With PET-MAD-S 1.6 (machine-learned potential), we obtain for Cs₂CdZnF₆ (space group Fm3̄m, no. 225) (remark: without LO-TO splitting) a highest Γ-point phonon frequency of 455 cm⁻¹.
Calculations on Hf3BN2 (space group Immm) with LDA (remark: doubtful: it includes the strain energy of another functional's geometry) yield an enthalpy of formation of -1.67 eV per atom.
Calculations on Bi₃SbV₄O₁₆ (space group P2, no. 3) (+1.6% biaxial strain in the (100) plane) with r²SCAN+rVV10 yield a calculated direct gap Eg,dir of 2.148 eV.
With GGA-PBEsol, we obtain for ZrTaPt₈ (space group Cmmm, no. 65) (on the lattice of ZrTaAu8) a near-Fermi-level density of states (DOS, window half-width ≈ 0.2 eV) of 1.458 states/eV per atom.
Calculations on 3R-MoS2 (space group R3m) (+1.5% shear strain between [1-100] and [0001]) with r²SCAN50 yield a calculated direct gap Eg,dir of 4.527 eV.
With r²SCAN+rVV10, we obtain for W₂TiMoTe₈ (space group P3m1, no. 156) (-0.8% uniaxial strain along [1-100]) a unit cell dimension a of 3.572 Å, a unit-cell parameter c of 28.33 Å, a mass per unit volume of 8.088 g/cm^3, a mean nearest-neighbour (NN) spacing of 2.733 Å, a shortest Mo–neighbor distance in the first coordination shell of 2.725 Å and a largest Mo–ligand distance in the first coordination shell of 2.734 Å.
With r²SCAN+D3(BJ), we obtain for C2N2S3 (space group Pnma) an average volume per atom of 18.8 A^3/atom. Measurements on it find a volume of 19.37 Å³/atom (diffraction).
With r²SCAN, we obtain for CuO (space group R3m) (+0.8% biaxial strain in the (0001) plane) a calculated band gap of 0.00 eV.
With HSE, we obtain for Sr2YScCu4Zn4 (space group C2/m) (on the lattice of Sr2YScAu4Zn4) a near-Fermi-level density of states (DOS, window half-width ≈ 0.4 eV) of 0.646 states/eV per atom.
With PET-MAD-S 1.6+D3(BJ) (machine-learned potential), we obtain for C₆H₁₀F₆N₂Si (space group P2/c, no. 13) (at 8 GPa) an average volume per atom of 7.4 A^3/atom. When C6H10F6N2Si (P2/c) at ambient pressure is measured, the volume is 9.40 Å³/atom (100 K, diffraction).
With PET-MAD-S 1.6 (machine-learned potential), we obtain for In₃Ga₃Sb₂As₄ (space group P3m1, no. 156) an enthalpy of formation of -0.27 eV per atom.
Calculations on Nb₃Au₂ (space group I4/mmm, no. 139) with r²SCAN yield a near-Fermi-level density of states (DOS, window half-width ≈ 0.2 eV) of 0.660 states/eV per atom.
Calculations on LaCoZn₃ (space group Pm3̄m, no. 221) (at 15 GPa) with mBEEF yield a near-Fermi-level density of states (DOS, window half-width ≈ 0.2 eV) of 0.561 states/eV per atom, a spin polarization P close to the Fermi level of 8.77 % and a maximum spin magnetic moment on a single atom of 0.504 μ_B.
Calculations on Sr₅SSe₄ (space group Immm, no. 71) with HSE yield an average volume per atom of 30.2 A^3/atom.
With r²SCAN, we obtain for V4HfSiN2 (space group P-6m2) a mass per unit volume of 7.519 g/cm^3, a mean nearest-neighbour (NN) spacing of 2.184 Å, a unit cell dimension a of 2.933 Å, a unit-cell parameter c of 13.00 Å and a V-site bond length averaged over the 3 nearest neighbours of 2.009 Å.
With LDA, we obtain for In₂Al₂NAs₃ (space group P3m1, no. 156) (on the lattice of In2Ga2NAs3) a calculated band gap of 0.00 eV.
Calculations on Au₃Ni₄In₂ (space group C2/m, no. 12) (+1% biaxial strain in the (001) plane) with r²SCAN yield a largest In–ligand distance in the first coordination shell of 2.912 Å and a strain perpendicular to the (001) plane of -1.041 %.
With GGA-PBEsol, we obtain for Li₃TaNb₂Co₃Al₃ (space group Cc, no. 9) a transverse acoustic velocity vT in polycrystalline form of 3.550 km/s and a Debye temperature from elastic constants of 495.2 K.
With PET-OMat-S (machine-learned potential), we obtain for LaZr₂Ru₂ (space group I4/mmm, no. 139) an enthalpy of formation of -0.33 eV per atom.
Calculations on Fe₆Al₂SnPb₃ (space group Imm2, no. 44) (at 9 GPa) with HSEsol yield a magnetic moment of 1.21 μB/atom.
With r²SCAN+SOC, we obtain for VGe₂ (space group I4/mmm, no. 139) a near-Fermi-level density of states (DOS, window half-width ≈ 0.2 eV) of 0.409 states/eV per atom and a Fermi-surface average of vF of 5.144 10⁵ m/s.
Calculations on Al₃N₂P (space group Cmc2₁, no. 36) (on the lattice of Ga3N2P) with HSE (remark: doubtful) yield a harmonic mean of the directional hole effective masses of 2.084 m_0.
Calculations on KCdGeO₃F (space group P6̄m2, no. 187) (on the lattice of KSrGeO3F) with r²SCAN yield a calculated direct gap Eg,dir of 1.152 eV.
Calculations on C5H8F4N2O (space group C2/c) (+0.75% biaxial strain in the (001) plane) with DD-r²SCANH yield a calculated direct gap Eg,dir of 9.440 eV.